Simulation summary

Task: estimate the r2SCAN result for ZnHfRuO6 (#113).
Answer: V/N 11.5 Å³/atom

Task: estimate the r2SCAN+U result for MnTi2GeO6 (R3).
Answer: formation energy from the elements -2.54 eV/atom

Q: What does r2SCAN+rVV10 give for Hf(CO3)2 (#2)?
A: The total magnetic moment per atom is 0.00 Bohr magnetons per atom.

Task: estimate the r2SCAN+U+rVV10 result for VSe2O6 (P4cc).
Answer: V/N 13.4 Å³/atom

Task: estimate the r2SCAN+U+rVV10 result for NiIrCl5 (Fddd).
Answer: crystallographic density D_x 4.75 g cm⁻³ and ΔE vs. competing phases 24 meV per atom

Task: estimate the r2SCAN+rVV10 result for CrRhS3 (#148).
Answer: V/N 16.5 Å³/atom

Task: estimate the evGW0 from r2SCAN result for LiSiBO4 (#146).
Answer: lowest direct quasiparticle bandgap at the evGW₀ level 10.29 eV

Task: estimate the r2SCANh result for Hf3MoN6 (#206).
Answer: calculated band gap 1.45 eV

In experiments on SmN (Fm-3m), the net moment is 0.0175 μB/atom (roughly, with spin and orbital parts nearly cancelling).
Q: What does r2SCAN give for SmN (#225) (remark: 4f moments left out)?
A: The total magnetic moment per atom is 0.00 Bohr magnetons per atom.

Q: What does r2SCAN give for PdB3 (P1)?
A: The formation energy from the elements is -0.05 eV/atom.

Q: What does r2SCAN give for Ta3BC2 (Cmcm)?
A: The mean linear thermal expansion coefficient at 300 K within the full quasi-harmonic approximation (r2SCAN) is 5.1 10⁻⁶/K and the r²SCAN fraction of the positive part of CTE(300 K) compensated by modes with γ_i < 0 is 0.00 %.

Q: What does PBEsol+DMFT at 600 K with a fixed double counting, paramagnetic give for Mn2CuAl3 (#12) (double counting: fixed, bands: pbesol, kelvin: 600)?
A: The E_g (DMFT, paramagnetic) is 0.0 eV, the largest dynamically screened local magnetic moment along a single axis in the paramagnetic phase (DMFT) is 2.33 μB and the largest instantaneous local magnetic moment along one axis from DMFT is 2.81 μB.

Task: estimate the r2SCAN result for Hf2NiGe (P21/m).
Answer: crystallographic density D_x 11.71 g cm⁻³, ΔE vs. competing phases 39 meV per atom, atomization energy per atom 5.97 eV/atom and DOS(E_F) 0.61 per eV per atom

Q: What does r2SCAN give for HfTiCrC (#99)?
A: The maximum local magnetic moment is 2.55 μB, the magnetization is 0.11 T, the absolute value of the spin polarization at E_F is 76 % and the energy of the lowest non-ferromagnetic order relative to the ferromagnetic state is -107 meV per magnetic atom.

Q: What does HSE06 give for CrRuO4 (#109)?
A: The total magnetic moment per atom is 0.33 Bohr magnetons per atom.

Task: estimate the r2SCAN+U+rVV10 result for CrRuSbO7 (#2).
Answer: formation energy from the elements -1.51 eV/atom